## TiSeTe (space group No. 12)
rVV10 results
cell volume per atom: 25 Å³ per atom

## NaAgPbCdCl6 (space group R3)
DFT (PBEsol) results
cell volume per atom: 26 Å³ per atom

## SrRhNiGa2 (space group No. 119)
TM results
cell volume per atom: 18 Å³ per atom

## CsGeSbBr6 (space group No. 149)
DFT (r2SCAN) results
cell volume per atom: 41 Å³ per atom

## ScNb2B6 (space group No. 191)
DFT (r2SCAN) results
cell volume per atom: 9 Å³ per atom

## CaCd5 (space group No. 191)
PET-OMAD-S (machine-learned potential) results
cell volume per atom: 23 Å³ per atom

## HfMo2Se2Te4 (space group No. 187)
r²SCAN+rVV10 results
cell volume per atom: 26 Å³ per atom

## MoTiSiGe3 (space group No. 5)
DFT (PBEsol) results
cell volume per atom: 15 Å³ per atom

## Zr3S3Se2Te (space group No. 8)
rVV10 results
cell volume per atom: 26 Å³ per atom

## potassium hexafluoroaurate (space group No. 166)
hybrid DFT (HSE06) results
cell volume per atom: 16 Å³ per atom
expt.: volume 14.83 Å³/atom (diffraction)

## I4Br3F (space group No. 44)
PET-MAD-S 1.6+D3(BJ) (machine-learned potential) results
cell volume per atom: 36 Å³ per atom

## VW3 (space group No. 139)
r²SCAN+rVV10 results
cell volume per atom: 15 Å³ per atom

## AuPd2 (space group No. 225)
rSCAN results
cell volume per atom: 19 Å³ per atom

## K3ZnF6 (space group No. 2), (001) plane strained biaxially by +3%
HSE03 results
cell volume per atom: 17 Å³ per atom

## BaCaGa (space group No. 2)
BEEF-vdW results
cell volume per atom: 37 Å³ per atom

## Rb2CaMgBi2 (space group No. 115)
DFT-LDA results
cell volume per atom: 36 Å³ per atom

## CdZrZn (space group No. 129)
DFT (PBEsol) results
cell volume per atom: 19 Å³ per atom

## Ag2ZnSnTe4 (space group No. 121)
PET-MAD-S 1.6 (machine-learned potential) results
cell volume per atom: 32 Å³ per atom

## Ga3ScO6 (space group R-3)
DFT (PBEsol) results
cell volume per atom: 11 Å³ per atom

## PbSiGe2 (space group No. 12)
DFT (PBEsol) results
cell volume per atom: 26 Å³ per atom

## Zr3TiS8 (space group No. 166)
vdW-DF2 results
cell volume per atom: 24 Å³ per atom

## Cs2RbCdF6 (space group No. 12)
DFT (PBEsol) results
cell volume per atom: 21 Å³ per atom

## IrIn6 (space group No. 123)
DFT (PBEsol) results
cell volume per atom: 24 Å³ per atom

## CsRb2YI6 (space group R3)
PET-MAD-S 1.6+D3(BJ) (machine-learned potential) results
cell volume per atom: 52 Å³ per atom

## TiZnGa2 (space group No. 12)
r²SCAN+D3(BJ)-ATM results
cell volume per atom: 15 Å³ per atom

## Rb2LaScS4 (space group P2/m)
r²SCAN+D3(BJ)-ATM results
cell volume per atom: 27 Å³ per atom

## cubic zinc peroxide, (001) plane strained biaxially by +3%
DFT (PBEsol) results
cell volume per atom: 10 Å³ per atom

## In3Al2P2Bi3 (space group R3m)
DFT (PBEsol) results
cell volume per atom: 30 Å³ per atom

## MgAu5As (space group No. 123)
vdW-DF-C09 results
cell volume per atom: 19 Å³ per atom

## VAgSi2 (space group No. 123)
DFT (r2SCAN) results
cell volume per atom: 15 Å³ per atom

## cadmium metastannate (space group No. 11)
AM05 results
cell volume per atom: 15 Å³ per atom

## MgIn2GeN4 (space group No. 121)
vdW-DF2 results
cell volume per atom: 15 Å³ per atom